compound & symmetry & case & method & remark & result & experiment \\
\hline
rutile TiO2 & P42/mnm & - & DFT-r2SCAN & - & a 4.602 Å; cell parameter along the c axis 2.961 Å; mass per unit volume 4.230 g/cm3; average nearest-neighbor distance 1.952 Å; mean separation ⟨d⟩ between titanium and its 6 closest neighbors 1.962 Å & a = 4.584, c = 2.953 Å (rutile), density = 4.2 g/cm³ (rutile) \\
Ba2TiO4 & P21/c & In substituting for Ti, 1 in 4 & DFT-r2SCAN & - & net spin magnetisation per cell 0.999 μB; maximum atom-resolved spin moment 0.512 μB & - \\
1T-HfSe2 & P-3m1 & Te substituting for Hf, 25% Te & DFT-HSE06 & - & theoretical largest spacing between adjacent energy levels near the Fermi level 1.582 eV; theoretical energy gap between occupied and unoccupied states 1.582 eV & undoped HfSe2 (CdI2-type layered hexagonal, P-3m1): band gap = 1.22 eV (single crystal, 300 K, optical absorption) \\
Sr$_{2}$BiI & R-3m, #166 & (11-20) facet, 4.9 Å thick & DFT-r2SCAN & - & ionisation energy 3.84 eV & - \\
InSbTe$_{2}$ & P2$_{1}$/m, #11 & two-dimensional crystal, 1L & BEEF-vdW & - & work function φ 4.20 eV & - \\
Ba2MgRuO6 & Fm-3m & Mn substituting for Ru, 1 in 4 & DFT-r2SCAN & not the ground state & substitution energy -0.66 eV & - \\
HfNiGe$_{2}$ & P4/nmm, #129 & neutral Hf-on-Ni antisite (HfNi), 32-atom supercell, referenced to the pure elements & DFT-PBEsol & - & formation enthalpy 1.19 eV & - \\
Pb$_{8}$S$_{7}$Se & Cmmm, #65 & Cl-on-S substitution (ClS) (site 2 of 3), 1 out of 14 & MACE-MPA-0 (machine-learned potential) & - & substitution energy -0.65 eV & - \\
MgZrCo$_{2}$ & Fm-3m, #225 & (110) facet, 6.5 Å thick & PET-OMat-S (machine-learned potential) & - & E$_{surf}$ 1.76 J/m2 & - \\
YbFeGe & C2/m, #12 & - & DFT-PBEsol & - & electron spin polarization in an energy window around E$_{F}$ -16.65 %; maximum atom-resolved spin moment 1.282 μB & - \\
Pt3Ni & Pmmm & Cu substituting for Ni, 1 in 8 & BEEF-vdW & doubtful: it includes the strain energy of another functional's geometry & substitution energy -0.08 eV & - \\
VWGeSi$_{3}$ & P4mm, #99 & (110) facet, 11.3 Å thick & DFT-PBEsol & - & D(E) averaged from about 0.2 eV below to about 0.2 eV above E$_{F}$ 0.654 states/eV per atom & - \\
MgRuCo$_{2}$C & P4/mmm, #123 & - & DFT-r2SCAN & - & net magnetic moment μ 0.40 μ_B/atom & - \\
orthorhombic SrCuO$_{2}$ & - & Si-on-Cu substitution (SiCu), 1 out of 8 & DFT-HSE06 & - & D(E) averaged from about 0.4 eV below to about 0.4 eV above E$_{F}$ 0.149 states/eV per atom & - \\
Co3Ni2Cu5 & P3m1 & Pd substituting for Cu (site 2 of 5), 20% Pd & HISS & - & D(E) averaged from about 0.4 eV below to about 0.4 eV above E$_{F}$ 0.316 states/eV per atom; electron spin polarization in an energy window around E$_{F}$ -27.03 %; net spin magnetisation per cell 7.462 μB; maximum atom-resolved spin moment 1.908 μB & - \\
Y$_{2}$Al$_{3}$Si$_{2}$ & C2/m, #12 & - & DFT-HSE06 & - & D(E) averaged from about 0.2 eV below to about 0.2 eV above E$_{F}$ 0.241 states/eV per atom & - \\
Pd$_{20}$Te$_{7}$ & R-3, #148 & - & BEEF-vdW & - & D(E) averaged from about 0.4 eV below to about 0.4 eV above E$_{F}$ 0.451 states/eV per atom & - \\
CdZn$_{5}$Se$_{6}$ & C222, #21 & - & DFT-r2SCAN & - & theoretical largest spacing between adjacent energy levels near the Fermi level 1.660 eV; theoretical energy gap between occupied and unoccupied states 1.660 eV & CdZn5Se6 (alloy, F-43m): band gap = 2.43 eV (295 K, free-exciton photoluminescence) \\
PdZrAs$_{2}$ & - & thin (100)-oriented layer, slab thickness of about 8 Å, indexed in the ordered cell, Pd atoms nearest the surface replaced with Pt & DFT-PBEsol & - & work function φ 4.64 eV & - \\
Y$_{5}$InGa$_{2}$ & Fmmm, #69 & Tl-on-In substitution (TlIn), 1 out of 4 & DFT-r2SCAN & - & substitution energy 0.19 eV & - \\
MnFe$_{3}$PtNi$_{3}$ & P4mm, #99 & (110) facet, 3.7 Å thick & WC & - & net magnetic moment μ 1.99 μ_B/atom & - \\
Co7B3 & P63mc & Fe substituting for Co (site 1 of 3), 1 in 28 & DFT-HSE06 & doubtful: the cells may be in different spin or electronic states, so their differences needn't come from the stated change & substitution energy 0.22 eV & - \\
M-yttrium tantalate & C2/c, #15 & Te-on-Ta substitution (TeTa), 1 out of 4 & HLE16 & - & net spin magnetisation per cell 0.996 μB; maximum atom-resolved spin moment 0.211 μB & - \\
HfTiSe$_{3}$Te & Pm, #6 & neutral Se vacancy (VSe) (site 1 of 3), 24-atom supercell, referenced to the pure elements & DFT-r2SCAN & doubtful: it includes the strain energy of another functional's geometry & formation enthalpy 2.97 eV & - \\
Pt$_{6}$Ga$_{8}$Si & R-3, #148 & (10-11) facet, 11.7 Å thick & DFT-HSE06 & - & work function φ 4.70 eV & - \\
Ge$_{3}$Si$_{7}$C$_{2}$ & P3m1, #156 & In-on-Ge substitution (InGe) (next to 1 Ge and 3 Si), 1 out of 12 & GFN1-xTB (tight binding) & - & D(E) averaged from about 0.4 eV below to about 0.4 eV above E$_{F}$ 0.162 states/eV per atom & - \\
Rh$_{2}$Pt$_{3}$ & I4/mmm, #139 & (101) facet, 8.1 Å thick & DFT-HSE06 & - & work function φ 5.00 eV & - \\
Ga$_{3}$AlP$_{4}$ & P-1, #2 & neutral P interstitial (P$_{i}$), supercell of 32 atoms & DFT-r2SCAN & doubtful: the moment doesn't fit the electron count, so bands are partly filled on this k-mesh & net spin magnetisation per cell 0.889 μB; maximum atom-resolved spin moment 0.238 μB & - \\
K$_{2}$AuSb & Cmcm, #63 & neutral Au-on-K antisite (AuK), supercell of 32 atoms & DFT-r2SCAN & - & theoretical largest spacing between adjacent energy levels near the Fermi level 1.209 eV; theoretical energy gap between occupied and unoccupied states 1.209 eV & - \\
Sc$_{3}$P$_{2}$ & Pnma, #62 & As-on-P substitution (AsP) (8-fold site), doped with 6.25% arsenic & DFT-PBEsol & - & D(E) averaged from about 0.4 eV below to about 0.4 eV above E$_{F}$ 0.758 states/eV per atom & - \\
In$_{3}$B$_{3}$P$_{5}$As & P3m1, #156 & - & DFT-r2SCAN & - & a 3.681 Å; cell parameter along the c axis 19.03 Å & - \\
Cu$_{3}$In & I4/mmm, #139 & (100) facet, 5.7 Å thick & DFT-r2SCAN & - & E$_{surf}$ 1.30 J/m2 & - \\